{"compound": "AuCu2CsSe2", "space_group": "C2/m", "method": "DFT (PBE)", "average volume per atom [Å³/atom]": 32.1}
{"compound": "K2NiOsO6", "space_group": "Fm-3m", "method": "r²SCAN+U", "average volume per atom [Å³/atom]": 12.1}
{"compound": "Lu3GdS6", "space_group": "P21/m", "method": "DFT (PBE)", "average volume per atom [Å³/atom]": 22.4, "expt.": "volume = 22.55 Å³/atom (diffraction)"}
{"compound": "ZnAgK2F6", "space_group": "I4/m", "method": "r²SCAN+rVV10", "average volume per atom [Å³/atom]": 14.4}
{"compound": "KOs2O5F", "space_group": "I41md", "method": "r²SCAN+rVV10", "average volume per atom [Å³/atom]": 14.6}
{"compound": "MnSr4O5", "space_group": "R-3m", "method": "r2SCAN meta-GGA", "average volume per atom [Å³/atom]": 15.7}
{"compound": "Be2IrOsU", "space_group": "P4/nmm", "method": "r2SCAN meta-GGA", "average volume per atom [Å³/atom]": 14.5}
{"compound": "La4O6F2", "space_group": "Cmm2", "method": "r2SCAN meta-GGA", "average volume per atom [Å³/atom]": 16.2}
{"compound": "SrBa2LiN", "space_group": "Cmcm", "method": "r²SCAN+rVV10", "average volume per atom [Å³/atom]": 38.2}
{"compound": "Os4ReTa5", "space_group": "R-3m", "system": "spin-restricted", "method": "DFT (PBE)", "average volume per atom [Å³/atom]": 16.2}
{"compound": "Co2C (dicobalt carbide)", "space_group": "P42/mnm", "method": "DFT (PBE)", "average volume per atom [Å³/atom]": 9.3, "expt.": "Co2C (Pnnm): volume = 9.38 Å³/atom (diffraction)"}
{"compound": "VTiSr2O6", "space_group": "P4/mbm", "method": "r²SCAN+U", "average volume per atom [Å³/atom]": 11.8}
{"compound": "α-calcium chromite", "method": "r²SCAN+U", "average volume per atom [Å³/atom]": 11.7, "expt.": "volume = 11.79 Å³/atom (diffraction)"}
{"compound": "Al2MnBeO6", "space_group": "Pmn21", "method": "r²SCAN+U", "average volume per atom [Å³/atom]": 8.6}
{"compound": "In2BiTe2", "space_group": "P-3m1", "method": "r²SCAN+rVV10", "average volume per atom [Å³/atom]": 36.5}
{"compound": "MoNiP2", "space_group": "P63/mmc", "method": "DFT (PBE)", "average volume per atom [Å³/atom]": 13.6}